Calculated properties

formula, symmetry, system, method, remark, result, expt.
zinc-blende TiC, F-43m, "neutral Ti vacancy, 32-atom cell", DFT (LDA), -, total magnetization of the cell 1.981 Bohr magnetons; max. atomic spin moment ms 0.128 Bohr magnetons, -
tetragonal AlAsGeSe, P4/mmm, "(110) face, 16.4 Å film", AM05, -, WF 4.10 eV, -
Si, P-1, -, rev-vdW-DF2, -, calculated largest energy gap near the Fermi level 0.265 eV; calculated energy gap between occupied and unoccupied states 0.265 eV, Si (Fd-3m): band gap 1.1 eV (bulk)
rhombohedral Bi3Se4, R-3m, "nanosheet, 2 layers", PBE+D3(BJ), -, WF 4.56 eV, -
monoclinic La2O9SiTi2, C2/m, "Sc atom occupying a La lattice site (ScLa) (7-fold site), 1 in 4", DFT (r2SCAN), -, unit-cell edge length a 16.59 Å; b lattice parameter 5.751 Å; lattice parameter c 7.602 Å; change in cell volume per atom -1.307 %, -
rhombohedral Cl6ScY, R3, -, GLLB-SC, -, hole eff. mass (directional harmonic avg.) 1.536 m₀, -
hexagonal Ga2Y, P6/mmm, "(11-20) face, 8.5 Å film", PET-OMAD-S (machine-learned potential), -, specific surface energy 1.23 J m⁻², -
trigonal ordered HfS0.5Se0.75Te0.75, P3m1, "neutral Te-on-Se antisite (TeSe) (site 2 of 3), 36-atom cell, from the pure elements", PBE+D3(BJ), -, E_form 0.88 eV, -
rammelsbergite (nickel diarsenide), Pnnm, -, DFT (PBEsol), -, unit-cell edge length a 4.726 Å; b lattice parameter 5.761 Å; lattice parameter c 3.538 Å, "a = 4.79 Å (oP6, on the paper's own axes)"
α-GeTe, R3m, "(11-20) surface, 6.2 Å film", optB88-vdW, -, ionization energy 4.81 eV, -
NbMoN2, P-6m2, -, DFT (PBEsol), -, cell volume per atom 10.1 Å³/atom, -
trigonal ordered Cd0.5Zn0.5S0.5Se0.5, P3m1, "Sb atom occupying a Se lattice site (SbSe) (next to 1 Cd and 3 Zn), 1 in 8", HSE06+D3(BJ), -, calculated largest energy gap near the Fermi level 1.418 eV; calculated energy gap between occupied and unoccupied states 0.000 eV, "Cd0.5Zn0.5S0.5Se0.5 (wurtzite, P63mc): band gap 2.43 eV (film, 300 K, optical transmission)"
rhombohedral PbTl, R-3m, "Ga atom occupying a Tl lattice site (GaTl), 25% Ga", optB88-vdW, -, density of states N(E) averaged over approximately EF ± 0.4 eV 0.492 states/eV per atom, -
monoclinic ordered Sn0.5Si0.5O2, C2, -, DFT (PBE), -, static dielectric constant ε0 5.2, -
rhombohedral ordered CdS0.8Se0.2, R3m, "(11-20) face, 4.2 Å film", PET-OMAD-S+D3(BJ) (machine-learned potential), -, specific surface energy 0.55 J m⁻², -
trigonal Ge3Si7Sn2, P3m1, "neutral Ge vacancy (VGe) (site 2 of 3), 36-atom cell, from the pure elements", DFT (LDA), doubtful: it includes the strain energy of another functional's geometry, E_form 3.34 eV, -
orthorhombic Al2GaN3, Cmc21, "neutral N-on-Ga antisite (NGa), 24-atom cell", DFT (PBEsol), -, average outward movement of the atoms coordinating the defect site 0.023 Å; maximum change in position of a host atom 0.248 Å, -
rhombohedral AlBN2, R3m, "(11-20) face, 7.1 Å film", PW91, -, ionization energy 4.82 eV, -
monoclinic Ni4Pd, C2/m, "(100) face, 3.6 Å film", DFT (PBEsol), -, density of states N(E) averaged over approximately EF ± 0.2 eV 2.044 states/eV per atom; spin polarization near the Fermi level -77.56 %; max. atomic spin moment ms 0.809 Bohr magnetons, -
RbCOF3, P21/c, "Ca substituting for Rb, 12.5% Ca", DFT (PBEsol), -, calculated largest energy gap near the Fermi level 5.853 eV; calculated energy gap between occupied and unoccupied states 0.000 eV, -
CsRbAg2F6, I422, -, DFT (r2SCAN), -, formation energy -2.09 eV/atom, -
MoPt, -, "film, in (001) orientation,, about 10 Å thick ({10-10} on the underlying hexagonal axes), with Ge for the outermost Pt", DFT (LDA), -, WF 4.88 eV, -
cubic ordered Cs0.25K0.75Cl, Im-3m, -, DFT (LDA), -, electron effective mass m* 0.39 m₀, -
germanium, -, "(111) face, 9.8 Å film, hydrogen-capped", DFT (r2SCAN), -, electron affinity 3.88 eV, -
tetragonal ClCsHK, P4mm, "S atom occupying a Cl lattice site (SCl), 1 in 8", r2SCAN+D3(BJ), doubtful, total magnetization of the cell 0.349 Bohr magnetons; max. atomic spin moment ms 0.169 Bohr magnetons, -
hexagonal CGeSi2, P63mc, "B atom occupying a C lattice site (BC), 1 in 8", PET-MAD-S 1.6 (machine-learned potential), -, ΔE_sub -0.98 eV, -
FeGa2S4, P-3m1, "sheet, 2 layers", rev-vdW-DF2, -, avg. NN distance rNN 2.288 Å; separation of the outermost nuclei along the surface normal 21.35 Å; mean interlayer d-spacing 12.25 Å, -
rhombohedral N2SiTi, R-3m, "W atom occupying a Ti lattice site (WTi), 1 in 7", DFT (PBEsol), doubtful: it includes the strain energy of another functional's geometry, ΔE_sub 3.18 eV, -
cubic rubidium hexachloroplumbate, Fm-3m, -, DFT (r2SCAN), -, calculated largest energy gap near the Fermi level 3.778 eV; calculated energy gap between occupied and unoccupied states 1.563 eV, -
MgZnW2O8, P2, "neutral W vacancy (site 2 of 2), 24-atom cell", PBE0, -, calculated largest energy gap near the Fermi level 1.684 eV; calculated energy gap between occupied and unoccupied states 0.000 eV; total magnetization of the cell 6 Bohr magnetons; max. atomic spin moment ms 1.246 Bohr magnetons, -
tetragonal AgAl2Co, P4/mmm, "(110) face, 6.1 Å film", DFT (PBE), -, WF 4.68 eV, -
rhombohedral ordered Sn0.75Si0.25O2, R-3, -, DFT (LDA), -, calculated largest energy gap near the Fermi level 0.944 eV; calculated energy gap between occupied and unoccupied states 0.944 eV, -